Computed values

zinc-blende GaN (space group F-43m)
functional: r²SCANh
calculated bandgap: 2.9 eV
measured: band gap = 3.23 eV (cubic, 300 K)

AuTeBr8 (space group P-1), compare: elements
functional: GGA-PBE
V_atom (PBE): 42.99 Å³ per atom
PBE formation energy: -0.267 eV/atom
measured: volume = 33.77 Å³/atom (diffraction)

BaSr4PbBi2 (space group I-4m2)
functional: r²SCAN
E_f: -0.9 eV/atom

SrIn2S4 (space group Fddd)
functional: HSE06, on r²SCAN's cells
dE_g/d(ln V) (HSE06): -1.51 eV
HSE06 band gap pressure coefficient: 41 meV per GPa